First-principles data

According to PBEsol+D3(BJ), SrCdBiH (P4/nmm, tetragonal) has a volume of 21.6 Å³ per atom.

According to DFT-PBEsol, Eu$_{4}$Bi$_{2}$O (I4/mmm, tetragonal) has a volume of 27.7 Å³ per atom.

At the DFT-PBEsol level, Cu3Sn (P63/mmc) shows a volume of 13.9 Å³ per atom. In the lab, Cu3Sn (Cmcm) shows a volume of 14.29 Å³/atom (293 K, diffraction).

At the DFT (r2SCAN) level, ordered PbS$_{0.25}$Se$_{0.25}$Te$_{0.5}$ (R$\bar{3}$m, rhombohedral) shows a volume of 31.3 Å³ per atom.

According to DFT (r2SCAN), GdInO3 (P3m1) (1 + 1 superlattice) has a volume of 13.3 Å³ per atom. When GdInO3 (P63cm) is measured, the volume is 14.27 Å³/atom (273 K, diffraction).

According to DFT (r2SCAN), CdHgMg4S2Te3Se (Cm) (1 + 1 superlattice) has a volume of 29.2 Å³ per atom.

At the DFT-PBEsol level, LaCuAu$_{2}$ (Cmcm, orthorhombic) shows a volume of 20.7 Å³ per atom.

At the DFT-PBEsol level, Hf$_{4}$Pd (I4/mmm, tetragonal) shows a volume of 19.8 Å³ per atom.

According to DFT (r2SCAN), CoPdNi6Ge4 (P4mm) (1 + 1 superlattice) has a volume of 12.4 Å³ per atom.

According to DFT (r2SCAN), TiGeO$_{4}$ (P2$_{1}$, monoclinic) (4 + 4 superlattice) has a volume of 16.9 Å³ per atom.

According to PET-OMat-S (machine-learned potential), ZrTiAl6 (P4/nmm) (2 + 2 superlattice) has a volume of 16.6 Å³ per atom.

According to DFT (LDA), HgCN$_{2}$ (R$\bar{3}$m, rhombohedral) has a volume of 13.5 Å³ per atom. Experimentally, HgCN2 (P21/c) has a volume of 15.25 Å³/atom (diffraction).